When tetradymite (Te2Bi2S) (space group R-3m) is calculated with PET-OMat-S+D3(BJ) (machine-learned potential), the atomic volume is 30.6 Å^3/atom. In the lab, it shows a volume of 32.29 Å³/atom (diffraction).

We ran vdW-DF3-opt1 on D1a WNi4 and found that its atomic volume is 11.3 Å^3/atom. As measured, it has a volume of 11.67 Å³/atom (diffraction).

We ran r2SCAN+D3(BJ) on trigonal Re2MoS5Te (space group P3m1, no. 156) (remark: doubtful) and found that its atomic volume is 18.8 Å^3/atom.

When triclinic CdInGaTe2S2 (space group P1, no. 1) is calculated with DFT (PBEsol), the atomic volume is 28.1 Å^3/atom.

We ran r2SCAN meta-GGA on rhombohedral Al7NP3As3 (space group R3m, no. 160) and found that its atomic volume is 20.0 Å^3/atom.

We ran optPBE-vdW on monoclinic Cs2SrPb2Se4 (space group C2/m, no. 12) and found that its atomic volume is 37.8 Å^3/atom.

When Ni2CuAl (space group P4/mmm) is calculated with HSE03, the atomic volume is 11.3 Å^3/atom.

When tetragonal Zr2N (space group I41/amd, no. 141) (biaxially strained by +3% in the (001) plane) is calculated with mBEEF, the atomic volume is 16.8 Å^3/atom.

When tetragonal VNbWC3 (space group I4mm, no. 107) (under uniaxial strain of +0.5% in the [100] direction) is calculated with DFT (PBEsol), the atomic volume is 10.1 Å^3/atom.

We ran DFT (PBEsol) on A15 Nb3Si (space group Pm-3n, no. 223) (biaxially strained by +1% in the (001) plane) and found that its atomic volume is 16.4 Å^3/atom. As measured, unstrained Nb3Si (Pm-3m) has a volume of 18.79 Å³/atom (diffraction).

When rhombohedral B2Al3P3Sb2 (space group R3m, no. 160) is calculated with PET-OMAD-S (machine-learned potential), the atomic volume is 19.4 Å^3/atom.

We ran DFT (PBEsol) on orthorhombic CaAuAs (space group Cmc21, no. 36) and found that its atomic volume is 21.6 Å^3/atom.

We ran HSE06 hybrid DFT on orthorhombic TiIr (space group Cmmm, no. 65) and found that its atomic volume is 14.7 Å^3/atom. Measurements on TiIr (P4/mmm) find a volume of 15.21 Å³/atom (diffraction).

When rhombohedral KIF6 (space group R-3, no. 148) is calculated with r2SCAN meta-GGA, the atomic volume is 15.6 Å^3/atom.

When CoMn (space group Pm-3m) is calculated with DFT (PBEsol), the atomic volume is 11.1 Å^3/atom.

We ran DFT-LDA on SnBi4S7 (space group P-3m1) and found that its atomic volume is 24.4 Å^3/atom.

When orthorhombic NiCu3 (space group Pmmm, no. 47) is calculated with HSE06 hybrid DFT, the atomic volume is 11.5 Å^3/atom.

When tetragonal Cs2ThBr5I (space group I4mm, no. 107) (under uniaxial strain of -1.6% in the [100] direction) is calculated with DFT (PBEsol), the atomic volume is 39.7 Å^3/atom.

We ran DFT (PBEsol) on hexagonal Na2HfF6 (space group P-62m, no. 189) and found that its atomic volume is 11.2 Å^3/atom.

When trigonal HfSi4C5 (space group P3m1, no. 156) is calculated with GFN1-xTB (tight binding), the atomic volume is 12.3 Å^3/atom.

We ran PET-OMat-S (machine-learned potential) on KNaMg2P2 (space group P4mm) and found that its atomic volume is 23.7 Å^3/atom.

We ran r2SCAN meta-GGA on Al7PAs5Sb (space group R3m) and found that its atomic volume is 23.4 Å^3/atom.

We ran rev-vdW-DF2 on CdHg2ZnTe2S2 (space group Cm) and found that its atomic volume is 29.4 Å^3/atom.

When triclinic CdSc2SeTe3 (space group P1, no. 1) is calculated with r2SCAN meta-GGA, the atomic volume is 35.6 Å^3/atom.